Calculated properties

Within PBEsol, NaSbS<sub>2</sub> (No. 12) (biaxially strained by +1.5% in the (001) plane) is found to have a volume per atom of 23 Å^3/atom. Measurements on unstrained NaSbS2 (P-1) find a volume of 23.95 Å³/atom (diffraction). Within SOGGA, MnFe<sub>2</sub>MgN (No. 123) (biaxially strained by -1% in the (001) plane) is found to have a density of electronic states g(E) within roughly 0.2 eV on either side of the Fermi level of 0.817 states/eV per atom, a spin polarization near E<sub>F</sub> of -15.80 %, a largest atomic spin magnetic moment of 1.543 μB, a MAE (positive for easy axis) of -0.025 meV atom⁻¹, a magneto-crystalline anisotropy energy (MAE) per volume (positive values favour an easy axis) of -0.375 MJ/m³ and a μ<sub>orb</sub> of the most magnetic element of 0.032 μB. Within optPBE-vdW, Mg4Zr4Pd7Pt (Cm) is found to have a computed bandgap of 0.0 eV. Sr<sub>3</sub>Ta<sub>2</sub>O<sub>8</sub> (No. 166) (uniaxially strained by +1% along [1-100]) was studied in r2SCAN, where its strain-induced change in total energy equals 0.296 meV atom⁻¹ and its uniaxial stress (+ tensile, − compressive) equals 0.767 GPa. RuWO4 (Cmmm) was studied in WC, where its density of electronic states g(E) within roughly 0.2 eV on either side of the Fermi level equals 0.472 states/eV per atom. Within r2SCAN+D3(BJ), C<sub>2</sub>H<sub>7</sub>N<sub>3</sub>S<sub>2</sub> (No. 2) (at 3 GPa) (remark: doubtful: the cell may not be fully relaxed) is found to have a computed lowest direct band-gap energy E<sub>dir</sub> of 1.534 eV. Within PBEsol, Rh5Co (Cmmm) is found to have a magnetic moment of 0.3 μB/atom. Cs<sub>3</sub>TaSeTe<sub>3</sub> (No. 160) was studied in PET-OMat-S (machine-learned potential), where its E<sub>form</sub> equals -0.9 eV per atom. BaPdBi<sub>2</sub> (No. 63) was studied in PBEsol, where its Θ<sub>D</sub> (elastic) equals 159.8 K. Pt<sub>5</sub>Ag (No. 123) (biaxially strained by +0.8% in the (100) plane) was studied in r2SCAN, where its volume per atom equals 16 Å^3/atom. TaCoAg (No. 63) (uniaxially strained by -1.6% along [010]) was studied in PET-MAD-S 1.6 (machine-learned potential), where its volume per atom equals 15 Å^3/atom. AgCu2Bi4 (R-3m) (at 6 GPa) was studied in r2SCAN, where its volume per atom equals 23 Å^3/atom. Ta<sub>5</sub>Fe<sub>4</sub>Cu (No. 123) was studied in PBEsol+DMFT, where its largest paramagnetic-state d-shell local moment at long times equals 0.855 μB, its maximum instantaneous local moment of a d shell equals 1.854 μB and its quasiparticle mass enhancement equals 2.138. Ir<sub>2</sub>CdGa (No. 225) was studied in PET-MAD-S 1.6 (machine-learned potential), where its bulk modulus K equals 175 GPa. Pt2Se3 (R-3m) (-3% biaxial strain in the (0001) plane) was studied in BEEF-vdW, where its computed bandgap equals 0.0 eV. Within HSE06, SrPbH2O2ClBr (P3m1) (-0.8% uniaxial strain along [11-20]) is found to have an average Poisson strain of 0.264 %. Pt3O8 (R-3) was studied in r2SCAN, where its theoretical density equals 10.09 g/cc, its avg. NN distance r<sub>NN</sub> equals 1.950 angstrom, its unit-cell parameter a equals 7.044 angstrom, its lattice parameter c equals 8.194 angstrom and its ⟨d<sub>NN</sub>⟩ (Pt site, 6-fold coordination) equals 1.975 angstrom. Within r2SCAN, KBaP (No. 216) is found to have an electron band mass of 0.28 mₑ. Within PBEsol, CdSnN<sub>2</sub> (No. 141) is found to have a computed bandgap of 0.0 eV. Y<sub>3</sub>Sc<sub>3</sub>RhPbSi (No. 174) (biaxially strained by -3.6% in the (0001) plane) was studied in vdW-DF3-opt2, where its strain-induced change in total energy equals 19.84 meV atom⁻¹ and its average in-plane normal stress (+ tensile, − compressive) equals -3.660 GPa. Within PBEsol, chalcopyrite AgAlS<sub>2</sub> (No. 122) (at 1 GPa) is found to have a computed lowest direct band-gap energy E<sub>dir</sub> of 1.876 eV. Experiment gives AgAlS2 (chalcopyrite, I-42d) at ambient pressure a band gap of 3.13 eV. TaNb<sub>3</sub>As<sub>4</sub>Se<sub>4</sub> (No. 5) (at 5 GPa) was studied in r2SCAN, where its unit-cell parameter a equals 6.183 angstrom, its unit-cell edge length b equals 12.18 angstrom, its lattice parameter c equals 6.182 angstrom, its theoretical density equals 8.143 g/cc, its avg. NN distance r<sub>NN</sub> equals 2.603 angstrom and its minimum first-shell coordination distance d<sub>min</sub> of Nb equals 2.652 angstrom. Within LDA, TiS2 (C2/m) (remark: doubtful: it includes the strain energy of another functional's geometry) is found to have an E<sub>form</sub> of -1.3 eV per atom. In experiments on TiS2 (P-3m1), the formation enthalpy is -426.9 kJ/mol (powder, combustion calorimetry). Within LDA, MoInO<sub>2</sub> (No. 166) is found to have a density of electronic states g(E) within roughly 0.2 eV on either side of the Fermi level of 0.458 states/eV per atom and an average band velocity magnitude at E<sub>F</sub> of 5.758 10⁵ m/s. Within r2SCAN, Lu<sub>2</sub>SSe<sub>2</sub> (No. 71) is found to have a volume per atom of 26 Å^3/atom. BaAgTeF (No. 129) was studied in r2SCANh, where its computed lowest direct band-gap energy E<sub>dir</sub> equals 2.764 eV. CrPt<sub>12</sub> (No. 204) was studied in HSE06 (remark: not the ground state; doubtful: it includes the strain energy of another functional's geometry), where its E<sub>form</sub> equals 0.0 eV per atom. NbSn (R-3m) was studied in optPBE-vdW, where its density of electronic states g(E) within roughly 0.2 eV on either side of the Fermi level equals 0.883 states/eV per atom, its average band velocity magnitude at E<sub>F</sub> equals 4.531 10⁵ m/s and its E − E(I4/mmm) equals 159.3 meV atom⁻¹. ScNiO3 (Pnma) (spins alternating (010) planes) was studied in PBEsol, where its volume per atom equals 9 Å^3/atom. Within PBEsol, Rh7Ag (Fm-3m) (-2.4% biaxial strain in the (001) plane) is found to have a density of electronic states g(E) within roughly 0.2 eV on either side of the Fermi level of 1.509 states/eV per atom, a strain-induced change in total energy of 19.96 meV atom⁻¹ and an average in-plane normal stress (+ tensile, − compressive) of -9.873 GPa. Within MACE-MPA-0 (machine-learned potential), WMo<sub>7</sub> (No. 225) is found to have an E<sub>form</sub> of 0.4 eV per atom. Within LDA+SOC, NpAl<sub>3</sub> (No. 221) (uniaxially strained by +3% along [110]) (remark: not the ground state) is found to have a magnetic moment of 0.8 μB/atom.